Computed values

| crystal | space group | case | theory | remark | WF [eV] | experiment |
|---|---|---|---|---|---|---|
| Ga2InB2P5 (100) surface | I-4m2, #119 | 7.2-Å-thick slab | PBE+D3(BJ) | - | 4.6 | - |
| Mg2Zn | C2/m | (001) surface, 7.1 Å film | LDA | - | 3.3 | - |
| Sc4AlN5 | C2/m | (100) surface, 4.5 Å film | r²SCAN | - | 3.5 | - |
| RuB2 | - | (100) film, about 7 Å thick | GGA-PBEsol | - | 5.0 | - |
| NbTi2N3 (10-10) surface | P-3m1, #164 | 7.8-Å-thick slab | GGA-PBEsol | - | 4.0 | - |
| NiPtSi2 (010) surface | Pmc2_1, #26 | 11.7-Å-thick slab | r²SCAN | - | 4.7 | - |
| GeBi2Te4 | R3m | sheet, 2 layers | rev-vdW-DF2 | doubtful | 5.5 | - |
| Ti3CN2 (10-10) surface | P-3m1, #164 | 5.2-Å-thick slab | r²SCAN | - | 3.9 | - |
| Cu4Pt | - | thin (001)-oriented layer, film thickness ~13 Å, {110}-oriented with respect to the parent cubic axes | GGA-PBE | - | 4.3 | - |
| MnP | - | (100) film, about 8 Å thick, with B for the outermost P | LDA | - | 5.4 | - |
| B1 manganese(II) oxide (001) surface | - | 8.7-Å-thick slab | GGA-PBEsol | not the ground state | 3.2 | - |
| alpha-Ti | P63/mmc | (0001) surface, 6.9 Å film | r²SCAN | - | 4.5 | work function 4.45 eV (hcp, (0001) face) |
| NiSi2 | Fm-3m | (111) surface, 18.7 Å film | r²SCAN | - | 4.6 | NiSi2 (Fm-3m): work function 5.03 eV |
| Hf2S | P63/mmc | (10-10) surface, 11.7 Å film | vdW-DF-cx | - | 3.5 | - |
| SnTaS4 | P2/m, #10 | nanosheet, 1-layer-thick film | LDA | - | 5.7 | - |
| Ga2Zr3 (100) surface | P4/mbm, #127 | 11.0-Å-thick slab | GGA-PBE | - | 3.7 | - |
| MoHfCN (11-20) surface | P3m1, #156 | 7.4-Å-thick slab | LDA | - | 3.9 | - |
| 1T-NiTe2 | P-3m1 | (10-10) surface, 13.3 Å film | GGA-PBEsol | - | 4.7 | NiTe2 (P-3m1): work function 4.5 eV (single crystal, (0001) face, 300 K, low-energy cutoff in two-photon photoemission) |
| gadolinium nitride (GdN) | Fm-3m, #225 | (001)-oriented surface, 4.9-Å-thick slab | GGA-PBEsol | - | 2.4 | - |
| rock-salt nickel(II) oxide (001) surface | - | 4.2-Å-thick slab | RPBE | not the ground state | 4.0 | NiO (NaCl type, Fm-3m): work function 5.55 eV |
| fluorite-type Ga2Au (110) surface | - | 4.4-Å-thick slab | GGA-PBE | - | 4.3 | - |
| AuCuIn8 | C222 | (010) surface, 6.1 Å film | GGA-PBE | - | 4.0 | - |
| NaCl-type gadolinium monosulfide (110) surface | - | 7.8-Å-thick slab | r²SCAN | not the ground state | 2.9 | - |
| In2Zn (101) surface | I4/mcm, #140 | 8.6-Å-thick slab | GGA-PBE | - | 3.9 | - |
| Al2Cu2Pt | - | thin (001)-oriented layer, thickness ≈ 13 Å, indexed as {110} in the underlying tetragonal cell, Ni substituted for the outermost Cu | GGA-PBE | - | 4.2 | - |
| tin monophosphide (SnP) | I4mm, #107 | (100)-oriented surface, 9.7-Å-thick slab | GGA-PBE | - | 4.9 | - |
| TaTiSi4 (110) surface | F222, #22 | 8.3-Å-thick slab | r²SCAN | - | 4.2 | - |
| TiZrSe4 | P2/m, #10 | nanosheet, 1-layer-thick film | PBE+D3(BJ) | doubtful | 5.3 | - |
| tetrataenite (FeNi) | - | (101)-oriented surface, 12.3-Å-thick slab | GGA-PBE | - | 4.9 | - |
| C | Fmmm | sheet, 2 layers | GGA-PBEsol | - | 4.4 | C (graphene, P63/mmc): work function 4.5 eV (monolayer, UPS) |
| MnP-type nickel monosilicide (001) surface | Pnma, #62 | 8.4-Å-thick slab | r²SCAN | - | 4.6 | NiSi (Pnma): work function 4.84 eV |
| cubic zirconium carbide (001) surface | - | 7.0-Å-thick slab | GGA-PBEsol | doubtful | 3.9 | ZrC (Fm-3m): work function 3.8 eV |